PdCoZr4P2 in No. 6
functional: PET-OMat-S (machine-learned potential)
bulk modulus: 142 GPa

rhombohedral sulfur in No. 148, (0001) biaxial strain, ε = +0.75%
functional: r2SCAN+D3(BJ)
volume: 23.3 Å³ per atom
lab value: unstrained S (R-3): volume = 24.10 Å³/atom (diffraction)

ZnLiKTe2 in No. 119
functional: WC
shear modulus (Hill average): 11.21 GPa
Young's modulus (Hill average): 29.03 GPa
elastic constant C11: 56.35 GPa
elastic constant C12: 7.07 GPa
elastic constant C13: 11.84 GPa

Al3AuPr in No. 107
functional: DFT (PBEsol)
spin polarisation near the Fermi level: 82.12 %
largest spin moment on one atom: 2.073 μB

B2 AlIr, uniaxial [110] strain of +3%
functional: MS1
remark: doubtful
density of states within about 0.2 eV of the Fermi level: 0.378 states/eV per atom

Ag2GeS2Te in Imm2
functional: DFT (r2SCAN)
hole mass (harmonic mean over directions): 0.181 m_e

Pd8LuLa3Cd4 in No. 166
functional: PET-OMat-S (machine-learned potential)
elastic constant C44: 24.55 GPa
Poisson's ratio (Hill average): 0.338
longitudinal speed of sound in a polycrystal: 3.376 km/s
transverse speed of sound in a polycrystal: 1.670 km/s
elastic Debye temperature: 200.4 K

Rh3CuAl4 in P4/mmm
functional: DFT (PBEsol)
remark: without LO-TO splitting
highest zone-center phonon: 398 cm⁻¹

ReW2Te4Se2 in No. 156
functional: r2SCAN+rVV10
formation energy: -0.08 eV per atom

B5Al2As3Sb4 in R3m
functional: PET-OMAD-S (machine-learned potential)
lowest optical phonon at the zone centre (negative if imaginary): 36.58 cm⁻¹

ZrHf4S6Se4 in No. 156, pressurized to 2 GPa
functional: PET-OMat-S+D3(BJ) (machine-learned potential)
volume: 21.6 Å³ per atom

SnSrF6 in No. 148
functional: GAM
formation energy: -3.16 eV per atom